Calculated properties

crystal, space group, system, functional, remark, result, lab value
NiIrGe₂, "Pmn2₁, #31", "(100)-oriented surface, 7.3 Å thick", PBE, -, density of states within about 0.2 eV of the Fermi level 0.621 states/eV per atom, -
ordered Hf₀.₅Zr₀.₅O₂, "P2₁/c, #14", "(001)-oriented surface, 10.7 Å thick", r2SCAN, -, electron affinity 2.7 eV, -
silicon carbide (SiC), "C2, #5", -, PBE, -, density of states within about 0.4 eV of the Fermi level 0.193 states/eV per atom, -
yttrium cobaltite (YCoO₃), "R-3c, #167", -, CHGNet 0.3.0 (machine-learned potential), -, elastic constant C11 146.7 GPa; elastic constant C12 92.98 GPa; elastic constant C13 45.96 GPa; elastic constant C33 148.3 GPa; elastic constant C44 -146.8 GPa; highest zone-centre vibration of the computed cell 460.1 cm⁻¹, -
tungsten dioxide (WO₂), "R3m, #160", -, PBE+D3(BJ), -, volume 12 Å³/atom, WO2 (P21/c): volume 11.09 Å³/atom (diffraction)
Cr3Ge2, P-6m2, "Si substituting for Ge (3-fold site), 1 in 12", r2SCAN, -, density of states within about 0.4 eV of the Fermi level 0.702 states/eV per atom, -
Nb₅SbO₆, "I4/mmm, #139", -, PBE, doubtful: it includes the strain energy of another functional's geometry, energy of mixing from NbO and SbO in the Pm-3m structure 61.1 meV/atom, -
NiRu, -, "slab cut parallel to the (100) plane, thickness ≈ 8 Å, indexed as {111} in the underlying cubic cell, Rh substituted for the outermost Ni", LDA, -, density of states within about 0.2 eV of the Fermi level 1.424 states/eV per atom, -
Al₂B₃N₅, "C2, #5", "(100)-oriented surface, 12.5 Å thick", PET-OMat-S (machine-learned potential), -, surface energy 2.2 J/m2, -
FeCo2Pd, P4mm, -, PET-OMat-S (machine-learned potential), -, bulk modulus 166 GPa, -
CuNi₃Pt₂, -, "slab cut parallel to the (001) plane, approximately 12 Å in thickness, {101}-oriented in the parent tetragonal frame, iridium in place of the outermost nickel", PBEsol, -, net magnetic moment 0.2 μB/atom, -
In2GaS4, P3m1, "sheet, 2 layers", PBE+D3(BJ), doubtful, work function 4.1 eV, -